{"compound": "HfSi5C4Ge2", "space_group": "Pmm2", "system": "N substituting for C (site 1 of 4), 12.5% N", "method": "GGA-PBE", "remark": "doubtful: the cells may differ in a second way, such as a distortion that only some of them made, so their differences needn't come from the stated change", "lattice constant a [Å]": 3.408, "lattice constant b [Å]": 3.320, "lattice constant c [Å]": 15.21, "mean distance from the doped site to its 4 nearest neighbours [Å]": 1.972, "change in volume per atom [%]": -0.699}
{"compound": "lutetium fluoride", "space_group": "P-3m1", "system": "Zr_{Lu} center, (0001)-oriented, in-plane biaxial strain of +1.2%, 1 of 9 sites doped", "method": "GGA-PBE", "lattice constant a [Å]": 3.919, "lattice constant c [Å]": 4.248, "mean distance from the doped site to its 8 nearest neighbours [Å]": 2.258, "change in volume per atom [%]": 0.068}
{"compound": "CaGe2O5", "space_group": "P-1", "measured": "c = 6.862 Å (powder X-ray diffraction, on the paper's own axes); CaGe2O5 (phase not stated): density = 4.86 g/cm³", "method": "r²SCAN", "lattice constant a [Å]": 5.431, "lattice constant b [Å]": 5.550, "lattice constant c [Å]": 6.891, "density [g/cm³]": 4.823, "mean distance to the nearest neighbour [Å]": 1.841, "mean distance from Ca to its 8 nearest neighbours [Å]": 2.486}
{"compound": "Ag1 Co2 Ni1", "space_group": "P3m1", "method": "GGA-PBEsol", "lattice constant a [Å]": 2.576, "lattice constant c [Å]": 16.84}
{"compound": "YScGaN3", "space_group": "Imm2", "method": "GGA-PBEsol", "lattice constant a [Å]": 3.196, "lattice constant b [Å]": 4.663, "lattice constant c [Å]": 9.493, "density [g/cm³]": 5.765, "mean distance to the nearest neighbour [Å]": 2.193, "mean distance from Ga to its 6 nearest neighbours [Å]": 2.242}
{"compound": "Ge3 Ni2 Pd2 Si1", "space_group": "Pm", "system": "As_{Si} center, on 1 of 4 sublattice sites", "method": "r²SCAN", "lattice constant a [Å]": 5.477, "lattice constant b [Å]": 3.522, "lattice constant c [Å]": 6.036, "mean distance from the doped site to its 8 nearest neighbours [Å]": 2.583, "change in volume per atom [%]": 0.928}
{"compound": "La5 Pb3", "space_group": "P6_3/mcm", "system": "K_{La} center (8-fold site), on 1 of 20 sublattice sites", "method": "r²SCAN", "lattice constant a [Å]": 9.597, "lattice constant c [Å]": 7.170, "mean distance from the doped site to its 8 nearest neighbours [Å]": 3.560, "change in volume per atom [%]": 0.612}
{"compound": "WO3", "space_group": "Cmcm", "system": "F substituting for O (next to 2 W), 8.33% F", "method": "GGA-PBE", "lattice constant a [Å]": 5.398, "lattice constant b [Å]": 5.398, "lattice constant c [Å]": 7.834, "mean distance from the doped site to its 2 nearest neighbours [Å]": 2.126, "change in volume per atom [%]": -0.776}
{"compound": "antifluorite lithium sulfide", "measured": "a = 5.71 Å (fluorite, X-ray diffraction), density = 1.63 g/cm³ (fluorite, X-ray)", "method": "GGA-PBE", "lattice constant a [Å]": 5.726, "density [g/cm³]": 1.625, "mean distance to the nearest neighbour [Å]": 2.479, "shortest distance between two atoms [Å]": 2.479}
{"compound": "Co3 Rh1", "space_group": "P-6m2", "method": "GGA-PBEsol", "lattice constant a [Å]": 2.553, "lattice constant c [Å]": 8.075, "density [g/cm³]": 10.19, "mean distance to the nearest neighbour [Å]": 2.461, "mean distance from Co to its 12 nearest neighbours [Å]": 2.515}
{"compound": "Cd1 I1 Mg1 P1", "space_group": "P3m1", "system": "As_{P} center, at a (0001) biaxial strain of -1% (ordered structure's axes), site fraction 1/9", "method": "GGA-PBE", "lattice constant a [Å]": 4.302, "mean distance from the doped site to its 4 nearest neighbours [Å]": 2.565}
{"compound": "2H-molybdenum ditelluride", "space_group": "P6_3/mmc", "system": "Fe_{Mo} center, (0001)-oriented, in-plane biaxial strain of -2%, 1 of 8 sites doped", "method": "rev-vdW-DF2", "lattice constant a [Å]": 3.463, "lattice constant c [Å]": 14.16, "mean distance from the doped site to its 6 nearest neighbours [Å]": 2.651, "change in volume per atom [%]": -0.379}